Computed values

Compound & Symmetry & Case & Method & Remark & Result & experimental value \\
\hline
MnBi2Se4 & I41/amd & neutral Se-on-Bi antisite, 28-atom cell & DFT (PBEsol) & - & average outward breathing displacement of the defect's nearest neighbours -0.115 Å; maximum host-atom displacement 0.265 Å & - \\
FeSeS & P2_13 & neutral vacant Se site, relative to the pure elements, supercell of 24 atoms & AM05 & doubtful: it includes the strain energy of another functional's geometry & E_f 4.04 eV & - \\
Cu2CoSiO5 & C2/m & In substituting for Co, 1 in 4 & DFT (PBEsol) & doubtful: the cells may be in different spin or electronic states, so their differences needn't come from the stated change & electron spin polarization in an energy window around E_F -48.84 %; total spin moment per cell 11.99 μ_B & - \\
Ga4Mg2Ca3 & C2/m & (010) surface plane, 9.0 Å thick layer & DFT (r2SCAN) & - & electronic density of states near the Fermi level (within about 0.2 eV) 0.509 states/eV per atom & - \\
Ga3Rh2RuSc3 & P-62m & (10-10) surface plane, 6.3 Å thick layer & DFT (r2SCAN) & - & average distance from each atom to its closest neighbor 2.598 Å; geometric slab thickness excluding atomic radii 4.526 Å; min. internuclear distance 2.531 Å & - \\
Ga12ZrSc3 & P4/mmm & neutral vacant Ga site (site 2 of 5), cell size N_atoms = 32 & DFT (r2SCAN) & - & average outward breathing displacement of the defect's nearest neighbours -0.069 Å; maximum host-atom displacement 0.147 Å & - \\
Ni3GeSi & P-6m2 & - & vdW-DF & - & electronic density of states near the Fermi level (within about 0.2 eV) 0.444 states/eV per atom & - \\
VNaCs2I6 & P-3m1 & - & DFT (r2SCAN) & doubtful: the run may have ended in a false, metastable or unconverged electronic or spin state & electronic density of states near the Fermi level (within about 0.4 eV) 0.391 states/eV per atom; electron spin polarization in an energy window around E_F 87.00 % & - \\
Sn2GaTi6 & P31m & neutral interstitial H atom, cell size N_atoms = 27 & DFT (PBEsol) & - & maximum host-atom displacement 0.078 Å & - \\
Cu2Co & Fm-3m & (111) surface plane, 9.4 Å thick layer & DFT (PBEsol) & - & calculated bandgap 0.00 eV & - \\
MoNbSe2Te2 & Cm & two-dimensional crystal, N = 2 layers & LDA+SOC & doubtful & work function φ 5.21 eV & - \\
rocksalt yttrium monoselenide & - & - & DFT (r2SCAN) & - & a 5.760 Å & a = 5.703 Å (diffraction) \\
Fe2PtNi4 & Cm & - & PET-OMat-S (machine-learned potential) & - & K_0 147 GPa & - \\
LuYO4 & - & (010) film, about 7 Å thick (on the ordered crystal's own axes) & DFT (PBEsol) & - & a 6.051 Å; unit-cell edge length b 6.753 Å; average distance from each atom to its closest neighbor 1.918 Å; out-of-plane distance between the outermost atoms 5.582 Å & - \\
Bi2Ca2O7 & Imma & Sb atom occupying a Bi lattice site (site 1 of 2), 1 of 8 replaced & MACE-MPA-0 (machine-learned potential) & - & substitutional energy -2.36 eV & - \\
Ti4NbN4 & I4/m & (100) surface, 13.3 Å film & DFT (r2SCAN) & - & surface energy per unit area 2.42 J m⁻² & - \\
plumbic oxide & C2/m & (001) surface plane, 8.4 Å thick layer & DFT-LDA & - & IP 7.72 eV & - \\
Al3Au3La & Pmmn & - & DFT (r2SCAN) & - & calculated bandgap 0.00 eV & - \\
Ca2SiTe4 & Cmmm & - & DFT (PBEsol) & - & Debye temperature Θ_D from the average sound velocity 199.8 K & - \\
Sc4N2Se3 & C2/m & neutral vacant Sc site (3-fold site), cell size N_atoms = 27 & r2SCAN+rVV10 & - & total spin moment per cell 3 μ_B; largest local magnetic moment (spin contribution) 0.628 μ_B & - \\
Al2InB2As5 & R3m & (11-20) surface plane, 5.7 Å thick layer & hybrid DFT (HSE06) & doubtful: it includes the strain energy of another functional's geometry & surface energy per unit area 0.39 J m⁻² & - \\
YZrAs & I4/mmm & - & hybrid DFT (HSE06) & - & electronic density of states near the Fermi level (within about 0.2 eV) 0.723 states/eV per atom & - \\
MoPAs & C2/m & neutral Mo on the As site, relative to the pure elements, supercell of 36 atoms & DFT (r2SCAN) & - & E_f 2.27 eV & - \\
AlGa7N6P2 & P3m1 & neutral vacant P site (next to 4 Ga), relative to the pure elements, supercell of 48 atoms & optB88-vdW & doubtful: it includes the strain energy of another functional's geometry & E_f -1.32 eV & - \\
BeNaP & P6_3/mmc & (11-20) surface plane, 9.2 Å thick layer & r2SCAN+D4 & - & IP 4.87 eV & - \\
Zn2SnGeW2O12 & P-3 & - & DFT (PBEsol) & - & density 7.626 g/cm³; average distance from each atom to its closest neighbor 1.933 Å; a 5.006 Å; lattice constant c 8.848 Å; average distance from Sn to its 6 nearest neighbors 2.077 Å; average distance from Ge to its 6 nearest neighbors 1.910 Å & - \\
Ga2Ni6N & Fm-3m & - & RPA@r2SCAN & - & formation enthalpy -0.21 eV per atom & - \\
Zn5MnZr5Hf & Imm2 & - & DFT (r2SCAN) & - & formation enthalpy -0.25 eV per atom & - \\
zirconium(IV) telluride & C2/m & (010) surface plane, 3.9 Å thick layer & vdW-DF3-opt1 & - & IP 5.11 eV & - \\
RuCo2Ni2Al5 & Amm2 & - & r2SCAN+rVV10 & - & electronic density of states near the Fermi level (within about 0.4 eV) 0.348 states/eV per atom; electron spin polarization in an energy window around E_F 16.82 %; largest local magnetic moment (spin contribution) 0.877 μ_B & - \\
Zn2Zr3Sc2 & R3m & (11-20) surface plane, 9.5 Å thick layer & DFT (PBEsol) & - & surface energy per unit area 1.59 J m⁻² & - \\
Mn6Ge2P & P-62m & - & PBEsol+DMFT & - & calculated bandgap 0.00 eV & - \\